DFT results

| Crystal | Symmetry | Case | Functional | Remark | Result | experiment |
|---|---|---|---|---|---|---|
| BeLa2Sb2Te | P-6m2 | - | PBE | - | average electron effective mass 0.58 m_0 | - |
| RbPbI2Br | Pmmm | - | LDA | - | largest Rb–ligand distance in the first coordination shell 4.362 Å | - |
| ordered Sn0.25Si0.25Ge0.5 | P-4m2 | (001)-plane biaxial strain: +2%, cell clamped out of plane | PET-MAD-S 1.6 (machine-learned potential) | - | elastic strain energy 8.548 meV/atom; avg. in-plane stress (+ = tension) 2.610 GPa | - |
| K3LiFe2F9 | P4/mmm | - | PBE+U | - | E_f -2.86 eV/atom | - |
| Gd3CuGeS7 | P63 | - | PBE+U | - | E_f -1.72 eV/atom | - |
| Zr10Al6O | P-31m | - | PBE | - | a-axis lattice constant 8.308 Å; cell parameter along the c axis 5.513 Å; ρ 5.493 g/cm^3; mean NN distance 2.636 Å; shortest Al–neighbor distance in the first coordination shell 2.872 Å; largest Al–ligand distance in the first coordination shell 3.586 Å | - |
| Nb2TiMoO8 | Cm | - | LDA | not the ground state | D(E) averaged from about 0.4 eV below to about 0.4 eV above EF 0.453 states/eV per atom; highest spin moment of any atom 0.000 μ_B | - |
| Mg2AsCl | R3m | - | PBEsol | without LO-TO splitting | top zone-centre optical mode 324 cm^-1 | - |
| vanadium monoxide (VO) | I4/mmm | - | rSCAN | doubtful: the cell isn't fully relaxed | theoretical band gap 0.36 eV | - |
| Bi3In2GaSe6Te3 | - | sheet | r2SCAN+D3(BJ) | doubtful | VBM depth below vacuum 5.17 eV | - |
| tin diiodide (SnI2) | Pnma | - | LDA | - | directionally averaged hole effective mass (harmonic mean) 0.966 m_0 | - |
| CaPd2P2 | I4/mmm | +2% (001) biaxial strain | PBEsol | - | a-axis lattice constant 4.198 Å; cell parameter along the c axis 9.442 Å; ρ 6.285 g/cm^3; mean NN distance 2.486 Å; shortest P–neighbor distance in the first coordination shell 2.183 Å; largest P–ligand distance in the first coordination shell 2.453 Å | unstrained CaPd2P2 (I4/mmm): a = 4.138 Å (powder X-ray diffraction) |
| zinc phosphide (Zn3P2) | Ia-3 | +3% (001) biaxial strain | PBE | - | elastic strain energy 9.829 meV/atom; avg. in-plane stress (+ = tension) 2.717 GPa | - |
| Na2CdSe2 | Ibam | - | PBEsol | - | ρ 4.080 g/cm^3; mean NN distance 2.746 Å; a-axis lattice constant 7.103 Å; unit-cell edge length b 11.39 Å; cell parameter along the c axis 6.366 Å; ⟨dNN⟩ (Cd site, 4-fold coordination) 2.667 Å | - |
| Cs2NaCrF6 | Fm-3m | - | PBE | - | atomic volume 17.2 Å³ per atom | Cs2NaCrF6 (R-3m): volume = 17.06 Å³/atom (diffraction) |
| AuIn4 | Ccce | - | PW91 | - | D(E) averaged from about 0.2 eV below to about 0.2 eV above EF 0.389 states/eV per atom | - |
| L12 scandium trialuminide | Pm-3m | -1.5% (001) biaxial strain | PET-OMat-S (machine-learned potential) | - | lowest optical-branch frequency at the BZ center (negative for an imaginary mode) 227.4 cm^-1 | - |
| monoclinic indium monoselenide | - | - | PBE+D3(BJ) | - | atomic volume 25.7 Å³ per atom | - |
| cubic potassium fluorosilicate | Fm-3m | +1.6% [001] uniaxial strain, lateral dimensions fixed | PBE+D3 | - | average electron effective mass 0.57 m_0 | - |
| Zn2SSe | R-3m | - | rev-vdW-DF2 | - | D(E) averaged from about 0.2 eV below to about 0.2 eV above EF 0.211 states/eV per atom | - |
| LaCu3S3 | R-3 | - | PBEsol | - | average electron effective mass 0.70 m_0 | - |
| RuNiSi2 | P21 | uniaxial strain ε = -1.6% along [001] | MACE-MPA-0+D3(BJ) (machine-learned potential) | - | elastic strain energy 2.225 meV/atom; σ (uniaxial, tension positive) -3.844 GPa | - |
| β-divanadium nitride | - | uniaxial strain ε = -0.5% along [11-20] | revPBE | - | theoretical band gap 0.00 eV | - |
| ScGe2NbO6 | Amm2 | - | MACE-MPA-0 (machine-learned potential) | - | incompressibility 77 GPa | - |
| Sn4Ge2Se3Te3 | P3m1 | +4.5% [0001]/[11-20] shear strain | HSEsol | doubtful: the gap is so narrow that the bands may be crossed or inverted | theoretical direct band gap 0.160 eV | - |
| Ti3NbB4 | Pm | - | PBEsol | doubtful: it includes the strain energy of another functional's geometry | E_f -0.88 eV/atom | - |
| Ca2LiGe | F-43m | - | PBEsol | doubtful | ⟨vF⟩ 4.364 10⁵ m/s | - |
| Sn3Te2 | P21/m | - | PBE | - | E_f -0.08 eV/atom | - |
| CsRb2NiF6 | R-3 | - | r²SCAN | - | magnetic moment per atom 0.10 μ_B/atom | - |
| calcite-type gallium borate | - | -1.2% (0001) biaxial strain | LDA | - | theoretical band gap 4.25 eV | - |
| β-cobalt aluminide | - | - | PBE | doubtful: it includes the strain energy of another functional's geometry | energy per atom referenced to the Cm structure -229.8 meV/atom | - |
| B2 RuTi | Pm-3m | - | WC | - | D(E) averaged from about 0.2 eV below to about 0.2 eV above EF 0.254 states/eV per atom; ⟨vF⟩ 7.477 10⁵ m/s | - |